## CsScSe2O6 (Pnma)
DFT-PBE results
formation enthalpy: -1.75 eV per atom

## NiPS3 (C2/m)
revPBE results
remark: it relaxed far from the starting structure
spin magnetic moment μ_S on the nickel atom: 1.20 Bohr magnetons
experiment: ordered moment = 1.05 μB (monoclinic layered honeycomb, for Ni, quoted from earlier experiment)

## lithium aluminum oxide (LiAlO2) (P41212)
HSEsol results
unit-cell edge length a: 5.131 Å
unit-cell parameter c: 6.205 Å
experiment: a = 5.169, c = 6.268 Å (γ)

## rock-salt lithium bromide (Fm-3m)
DFT (LDA) results
unit-cell edge length a: 5.311 Å
experiment: a = 5.5 Å (rock-salt, powder X-ray diffraction)

## Li2SO4·H2O (P21), on the r2SCAN structure
HISS results
calculated band gap E_g: 8.76 eV

## neodymium tetraboride (NdB4) (P4/mbm)
revTPSS results
unit-cell edge length a: 7.199 Å
unit-cell parameter c: 4.092 Å
experiment: a = 7.217, c = 4.102 Å (tetragonal)

## tungsten tetraboride (WB4) (P63/mmc)
HSEsol results
formation enthalpy: -0.26 eV per atom

## K4Nb2S11 (Pca21), on the r2SCAN+rVV10 structure
HSE06 with spin-orbit coupling results
calculated smallest valence-to-conduction band separation at the same k-point: 2.28 eV

## tin selenohypodiphosphate (Sn2P2Se6) (P21/c)
MS2 results
unit-cell edge length a: 6.888 Å
b lattice parameter: 7.832 Å
unit-cell parameter c: 11.785 Å
beta: 124.92 degrees
experiment: a = 6.808, b = 7.682, c = 11.667 Å (single crystal, 293 K, single-crystal X-ray diffraction, on the paper's own axes)

## fluorite calcium fluoride
BLYP results
top Γ-point phonon frequency ν_max with the long-range dipole-dipole (LO-TO) correction: 443 cm⁻¹
ν_LO(Γ): 443 cm⁻¹
experiment: zone-centre LO phonon = 474 cm⁻¹ (fluorite, 300 K)

## CASN (CaAlSiN3) (Cc)
HSEsol results
formation enthalpy: -1.50 eV per atom

## rock-salt yttrium antimonide (Fm-3m)
DFT-HSE06 results
unit-cell edge length a: 6.192 Å
experiment: a = 6.165 Å (single crystal, 293 K, single-crystal X-ray diffraction)

## D022 VNi3 (I4/mmm)
r²SCANh results
spin magnetic moment μ_S on the vanadium atom: 0.00 Bohr magnetons
spin magnetic moment μ_S on the nickel atom: 0.00 Bohr magnetons

## orthorhombic osmium diboride (Pmmn)
r²SCAN+D3 results
bulk modulus K: 331 GPa
experiment: bulk modulus = 343 GPa (equation of state)

## Ba2V4Te3O18 (C2/c)
HSEsol results
calculated band gap E_g: 4.23 eV

## post-perovskite calcium iridate
BEEF-vdW results
unit-cell edge length a: 3.212 Å
b lattice parameter: 9.939 Å
unit-cell parameter c: 7.376 Å
experiment: a = 3.146, b = 9.864, c = 7.299 Å (powder X-ray diffraction, on the paper's own axes)

## YGa (Cmcm)
r²SCAN0 results
total magnetic moment per atom: 0.12 μB/atom

## monazite-type europium phosphate
r²SCANh results
elastic constant C33: 203 GPa
elastic constant C44: 59.3 GPa
elastic constant C66: 56.1 GPa

## ZrIr (Pm-3m)
r²SCAN, corrected for spin-orbit coupling results
formation enthalpy: -0.83 eV per atom

## terbium iron garnet (Tb3Fe5O12)
revTPSS results
remark: 4f moments left out
total magnetic moment per atom: 0.25 μB/atom
experiment: saturation moment per atom = 0.91 μB (garnet, 0 K)

## Ca3Al2Si3O12 (Ia-3d)
B3LYP results
low-frequency dielectric constant: 9.2
experiment: static permittivity = 7.6 (grossularite garnet)

## orthorhombic neodymium orthoferrite
RPBE results
remark: 4f moments left out
spin magnetic moment μ_S on the iron atom: 3.62 Bohr magnetons
experiment: ordered moment = 4.57 μB (for Fe, 43 K)

## In2Li2GeS6 (Cc)
BEEF-vdW results
volume: 23.8 Å³ per atom
experiment: volume = 22.29 Å³/atom (296 K, diffraction)

## titanium trisulfide (TiS3) (P21/m)
PBEsol, harmonic, on the crystal relaxed again in that results
remark: without LO-TO splitting
highest optical phonon frequency at Γ: 537 cm⁻¹
experiment: highest zone-centre phonon = 556 cm⁻¹ (monoclinic, 300 K, Raman spectroscopy)